CuSbS2 (space group Amm2); PET-OMAD-S (machine-learned potential); formation energy: -0.10 eV per atom [expt.: CuSbS2 (Pnma): formation enthalpy -126.9 kJ/mol (powder, 298 K, EMF with a Cu+ solid electrolyte)]
SiC (space group Cm); DFT-PBEsol; density of states within about 0.2 eV of the Fermi level: 0.225 states/eV per atom
AlSb (space group F-43m), +4.5% biaxial strain in the (111) plane; DFT-PBE; energy relative to the unstrained cell: 38.69 meV/atom; mean in-plane stress, positive in tension: 4.188 GPa
WCrGe2Si2 (space group Amm2), +1% biaxial strain in the (001) plane; r²SCAN+SOC; energy relative to the unstrained cell: 3.615 meV/atom; mean in-plane stress, positive in tension: 4.191 GPa
CdSnP2 (space group P3m1), +1% uniaxial strain along [11-20]; PET-MAD-S 1.6 (machine-learned potential); volume: 25.9 Å³ per atom
zinc-blende ZnS (space group F-43m), -1.5% biaxial strain in the (110) plane; DFT-PBEsol; lowest optical phonon at the zone centre (negative if imaginary): 287.2 cm⁻¹; mean electronic relative permittivity: 6.065; long-wavelength refractive index (mean over directions): 2.463 [expt.: unstrained ZnS (cubic, F-43m): electronic permittivity 5.13; unstrained ZnS (zincblende, F-43m): refractive index 2.3]
CdGa2O4 (space group I-4); DFT (r2SCAN); elastic Debye temperature: 316.5 K
Sr3Sn2O7 (space group Cmcm); MACE-MPA-0 (machine-learned potential); volume: 14.7 Å³ per atom [expt.: volume 14.12 Å³/atom (diffraction)]
Sn3GeO4 (space group Cm), at 3 GPa; optB88-vdW; calculated smallest direct gap: 1.730 eV
MgGeN2 (space group P3m1); PET-OMat-S+D3(BJ) (machine-learned potential); bulk modulus: 133 GPa
Au5PdSn2 (space group Pmm2); DFT (LDA); lowest optical phonon at the zone centre (negative if imaginary): 34.22 cm⁻¹
GeC, atomically thin sheet, -0.8% uniaxial strain along a shortest lattice vector; GFN1-xTB (tight binding) (remark: without LO-TO splitting); highest zone-center phonon frequency: 816 cm⁻¹